- HgTlCl(1 0 0) (P4/nmm), d<sub>slab</sub> = 6.5 Å: HSE12 (remark: doubtful: it includes the strain energy of another functional's geometry) surface energy σ 0.1 J m⁻²
- VPd<sub>6</sub>Au<sub>2</sub> (C2/m): PBEsol density of states N(E) averaged over approximately E<sub>F</sub> ± 0.4 eV 1.007 states/eV per atom, spin polarization P close to the Fermi level 19.85 %, largest local spin magnetic moment μ<sub>spin</sub> 0.708 Bohr magnetons
- LaAuCu<sub>2</sub>(11-20) (R3m), d<sub>slab</sub> = 4.3 Å: optPBE-vdW (remark: doubtful: it includes the strain energy of another functional's geometry) surface energy σ 1.1 J m⁻²
- Sr<sub>2</sub>Pd<sub>4</sub>Sn<sub>3</sub>As (P-4m2), neutral Sn vacancy (4-fold site), relative to the pure elements, supercell of 30 atoms: HSE06 (remark: doubtful: it includes the strain energy of another functional's geometry) energy of formation 0.6 eV
- rocksalt SnTe: r2SCAN V/N 32 Å³ per atom [observed: volume 31.11 Å³/atom (diffraction)]
- Ga<sub>2</sub>S<sub>2</sub>Te (I4<sub>1</sub>md), W substituting for Ga, site fraction 1/16: PBEsol (remark: doubtful: a missing or small moment may come from starting with too little spin, or none) cell spin magnetic moment 1 Bohr magnetons, largest local spin magnetic moment μ<sub>spin</sub> 0.477 Bohr magnetons
- TeO3 (P6322), neutral Te vacancy, 48-atom cell: DSH calculated largest energy gap near the Fermi level 2.957 eV, calculated highest occupied to lowest unoccupied eigenvalue gap 2.957 eV, cell spin magnetic moment 6 Bohr magnetons, largest local spin magnetic moment μ<sub>spin</sub> 0.872 Bohr magnetons [observed: undoped TeO3 (VF3-type rhombohedral (phase I, beta-TeO3), R-3c): band gap 3.25 eV (powder)]
- Ba<sub>3</sub>SrNb<sub>2</sub>O<sub>9</sub> (P-3m1), Cl substituting for O (6-fold site), site fraction 1/18: mBEEF (remark: doubtful: the moment doesn't fit the electron count, so bands are partly filled on this k-mesh) cell spin magnetic moment 0.859 Bohr magnetons, largest local spin magnetic moment μ<sub>spin</sub> 0.219 Bohr magnetons
- Mg<sub>3</sub>MnN<sub>3</sub> (P-3), neutral H interstitial defect, 42-atom supercell: PBEsol+U cell spin magnetic moment 1 Bohr magnetons, largest local spin magnetic moment μ<sub>spin</sub> 2.597 Bohr magnetons
- TiSn<sub>3</sub>S<sub>7</sub>Te (P3m1): r2SCAN+D3(BJ) density of states N(E) averaged over approximately E<sub>F</sub> ± 0.4 eV 0.272 states/eV per atom
- HCdOF(0 1 0) (Pmn2<sub>1</sub>), d<sub>slab</sub> = 11.0 Å: HSE06 VBM depth below vacuum 8.0 eV
- CoPtNi2 (I4/mmm), (100) surface, 7.2 Å film: HSE06 density of states N(E) averaged over approximately E<sub>F</sub> ± 0.2 eV 0.250 states/eV per atom, spin polarization P close to the Fermi level -37.78 %, largest local spin magnetic moment μ<sub>spin</sub> 2.346 Bohr magnetons
- SrCa5O6 (C2/m), (010) surface, 15.4 Å film: HSE06 ⟨d<sub>NN</sub>⟩ 2.321 angstrom, height difference between the highest and lowest nuclei in the film 13.55 angstrom, minimum distance between any two atoms 2.256 angstrom
- Ge2Si3C3 (Pm), Ga substituting for Ge (site 2 of 2), 1 in 8: r2SCAN+SOC (remark: doubtful: it includes the strain energy of another functional's geometry) substitutional energy -1.4 eV
- La<sub>2</sub>Ir<sub>4</sub>CoAs<sub>3</sub> (P-4m2), neutral Ir vacancy (site 2 of 3), relative to the pure elements, supercell of 30 atoms: PBEsol energy of formation 0.7 eV
- MgGa<sub>2</sub>Se<sub>2</sub>Te<sub>2</sub> (P1), Cu substituting for Mg, site fraction 1/5: HSE06 (remark: doubtful: it includes the strain energy of another functional's geometry) substitutional energy 2.6 eV
- VHf<sub>2</sub>TaC<sub>4</sub> (R-3m), Zr substituting for Hf, site fraction 1/8: r2SCAN density of states N(E) averaged over approximately E<sub>F</sub> ± 0.4 eV 0.319 states/eV per atom
- Ta<sub>4</sub>Mo<sub>3</sub> (R-3m), neutral Mo on the Ta site (site 1 of 2), 28-atom supercell: r2SCAN (remark: doubtful: the result may have an error that comes from the set-up or the analysis) mean radial displacement of the defect's first coordination shell (positive outward) -0.012 angstrom
- ordered Sn<sub>0.4</sub>Ge<sub>0.6</sub> (C2/m), B substituting for Ge (site 2 of 3), site fraction 1/18: PBEsol substitutional energy 1.4 eV
- LaScO<sub>3</sub>(11-20) (P-6m2), d<sub>slab</sub> = 17.8 Å: HSE06 calculated direct band gap 2.648 eV [observed: bulk LaScO3 (Pnma): band gap 6.0 eV (onset of optical conductivity)]
- KSnFBr<sub>2</sub> (P2<sub>1</sub>/m): HSE06+D3(BJ) calculated largest energy gap near the Fermi level 3.686 eV, calculated highest occupied to lowest unoccupied eigenvalue gap 3.686 eV
- ordered Zn<sub>0.5</sub>Hg<sub>0.5</sub>Te (Cm): PBEsol V/N 31 Å³ per atom
- sphalerite (ZnS), Co substituting for Zn, x_Co = 12.5%: HSE06 calculated largest energy gap near the Fermi level 3.159 eV, calculated highest occupied to lowest unoccupied eigenvalue gap 3.159 eV, cell spin magnetic moment 3 Bohr magnetons, largest local spin magnetic moment μ<sub>spin</sub> 2.597 Bohr magnetons [observed: undoped ZnS (sphalerite, F-43m): band gap 3.6 eV]
- TiSnSSe3, neutral S vacancy (3-fold site) in a sheet, 36-atom cell, from the pure elements: HSE06 (remark: doubtful: it includes the strain energy of another functional's geometry) energy of formation 0.8 eV
- Cr<sub>3</sub>Ir (Pm-3n), Li substituting for Ir, site fraction 1/8: PBEsol density of states N(E) averaged over approximately E<sub>F</sub> ± 0.4 eV 1.230 states/eV per atom
- V<sub>2</sub>SeS<sub>3</sub>H<sub>2</sub> (Pm): HSE06+D3(BJ) median of the optical transition energies 4.362 eV
- Sc<sub>3</sub>Ir<sub>2</sub>Co(0 1 0) (Cmmm), d<sub>slab</sub> = 6.7 Å: r2SCAN density of states N(E) averaged over approximately E<sub>F</sub> ± 0.2 eV 0.696 states/eV per atom, spin polarization P close to the Fermi level -25.25 %, largest local spin magnetic moment μ<sub>spin</sub> 1.562 Bohr magnetons
- ordered CdS<sub>0.875</sub>Se<sub>0.125</sub> (R3m), neutral S self-interstitial, 48-atom supercell: r2SCAN (remark: doubtful: the cell, or its vacuum, may be too small for this result) maximum change in position of a host atom 1.115 angstrom
- PdNiSn4 (P4/mmm): r2SCAN V/N 22 Å³ per atom
- FePt2Ni (P4/mmm), Ge substituting for Ni, 1 in 8: PBEsol density of states N(E) averaged over approximately E<sub>F</sub> ± 0.4 eV 0.983 states/eV per atom, spin polarization P close to the Fermi level -56.19 %, cell spin magnetic moment 35.42 Bohr magnetons, largest local spin magnetic moment μ<sub>spin</sub> 3.104 Bohr magnetons
- WP2 (Cmc21), Ge substituting for W, 1 in 12: TM (remark: doubtful: it includes the strain energy of another functional's geometry) substitutional energy 3.6 eV
- rammelsbergite (NiAs2) (Pnnm), (100) surface, 4.7 Å film: r2SCAN ⟨d<sub>NN</sub>⟩ 2.252 angstrom, height difference between the highest and lowest nuclei in the film 4.139 angstrom, minimum distance between any two atoms 2.238 angstrom